Simulation summary

SnSeS (P3m1), 2 + 2 superlattice by r2SCAN+D3(BJ) => calculated E_g 1.04 eV [experiment: SnSeS (alloy, P-3m1): band gap 1.59 eV (nanostructure, diffuse reflectance)]
Rb2Zn2AsP (P-6m2), 1 + 1 superlattice by HSEsol => calculated E_g 1.11 eV
ZrMnZn3Hg (R3m) by hybrid DFT (HSE06) => calculated E_g 0.00 eV
SnSi2Ge2C (Pc), 2 + 2 superlattice by DFT (PBEsol) => calculated E_g 0.00 eV
rutile cobaltous fluoride by DFT (r2SCAN) (remark: doubtful) => calculated E_g 1.62 eV
IrCoGe (P4/nmm) by MS2 => calculated E_g 0.00 eV
3R-silver indium oxide by hybrid DFT (HSE06) => calculated E_g 1.64 eV [experiment: band gap 2.05 eV (3-layer polytype, powder, diffuse reflectance)]
hafnium(IV) sulfide (P6_3/mmc) by rev-vdW-DF2 (remark: doubtful: the gap is so narrow that the bands may be crossed or inverted) => calculated E_g 0.05 eV [experiment: HfS2 (P-3m1): band gap 1.9 eV]